In$_{2}$AlN$_{3}$ [No. 36]
functional: SevenNet-0 (machine-learned potential)
cell volume per atom: 14 Å3/atom

AlPO$_{4}$ [No. 82], (001) in-plane biaxial strain of +2%
functional: HSE06@PBE
calculated band-gap energy: 7.6 eV
experiment: unstrained AlPO4 (phase not stated): optical gap = 8.1 eV

ScBiO$_{3}$ [No. 194], external pressure of 9 GPa
functional: PBE
cell volume per atom: 15 Å3/atom
experiment: ScBiO3 (C2) at ambient pressure: volume = 13.73 Å³/atom (diffraction)

KLaZr$_{2}$O$_{6}$ [No. 38]
functional: rVV10+U
cell volume per atom: 15 Å3/atom

TaIrSi$_{2}$ [No. 31], (001) in-plane biaxial strain of +3%
functional: LDA
electronic density of states near the Fermi level (within about 0.2 eV): 0.458 states/eV per atom

Sn2GePb [I212121]
functional: revPBE
electronic density of states near the Fermi level (within about 0.2 eV): 0.159 states/eV per atom

GeSi$_{2}$N$_{4}$ [No. 11], -1% uniaxial deformation along [010]
functional: GFN1-xTB (tight binding)
cell volume per atom: 12 Å3/atom

ordered MgSe$_{0.25}$Te$_{0.75}$ [No. 6]
functional: LDA
remark: doubtful: it includes the strain energy of another functional's geometry
formation energy: -0.9 eV per atom

luzonite-type Ga$_{0.75}$Al$_{0.25}$As
functional: PBE
cell volume per atom: 24 Å3/atom

AlF3 [Pm-3m], -3% biaxial strain in the (001) plane, other dimensions held
functional: GW (G0W0@PBEsol)
calculated band-gap energy: 12.7 eV
experiment: unstrained AlF3 (R-3c): band gap = 11.0 eV (approximate value)

LaNi$_{2}$Sn$_{2}$ [No. 139]
functional: PET-OMat-S (machine-learned potential)
cell volume per atom: 21 Å3/atom

c-BAs
functional: LDA
remark: without LO-TO splitting
top zone-centre optical mode: 702 cm^-1
experiment: highest zone-centre phonon = 698 cm⁻¹ (zinc blende, single crystal, 294 K, Raman spectroscopy)

GeSc2Se4, sheet, -0.75% biaxial strain in its plane
functional: vdW-DF-C09
remark: doubtful
electron affinity (EA): 5.0 eV

LiCuS [No. 129]
functional: PBEsol
cell volume per atom: 14 Å3/atom

RuCo [No. 221]
functional: PBEsol
electronic density of states near the Fermi level (within about 0.2 eV): 1.741 states/eV per atom
avg. Fermi velocity v$_{F}$: 3.118 10⁵ m/s
degree of spin polarisation around E$_{F}$: -50.56 %
largest on-site spin moment: 1.419 μB
relative energy E$_{rel}$ (reference: P3m1 structure): 242.5 meV/atom

ordered Hf$_{0.75}$Zr$_{0.25}$O$_{2}$ [No. 25], +2.4% (100) biaxial strain, out-of-plane dimension fixed
functional: PBE
electron band mass: 1.13 mₑ